First-principles data

| Formula | Space group | expt. | Method | Bulk modulus [GPa] |
|---|---|---|---|---|
| KPdPaS3 | Cmcm | - | r2SCAN | 41 |
| Rb2HgSnTe4 | I-42m | - | r2SCAN+rVV10 | 20 |
| tetragonal TlS | I4/mcm | bulk modulus 29 GPa (TlSe type (TlS I), polycrystal, 298 K, high-pressure X-ray diffraction) | r2SCAN+rVV10 | 34 |
| YMn2Si2 | I4/mmm | - | r2SCAN | 128 |
| Pb2OF2 | P42/nmc | - | r2SCAN | 33 |
| SmIrGe2 | Immm | - | r2SCAN | 130 |
| orthorhombic perovskite NdCoO3 | - | bulk modulus 165 GPa (295 K, lattice parameters under high pressure) | r2SCAN+U | 200 |
| Ca2NiP2 | C2/m | - | r2SCAN | 75 |
| Hf5NbC6 | C2/m | - | r2SCAN | 258 |
| Gd2TiO5 | P21/c | - | r2SCAN | 113 |
| MgPd7 | Fm-3m | - | r2SCAN | 165 |
| Sc4InN3 | P63/mmc | - | r2SCAN | 143 |
| ErNiIn | P-62m | - | r2SCAN | 98 |
| CaLa2YRh | P4/mmm | - | r2SCAN | 43 |
| Co3Zn2 | R-3m | - | r2SCAN | 162 |
| NaCaBr3 | R-3 | - | r2SCAN+rVV10 | 24 |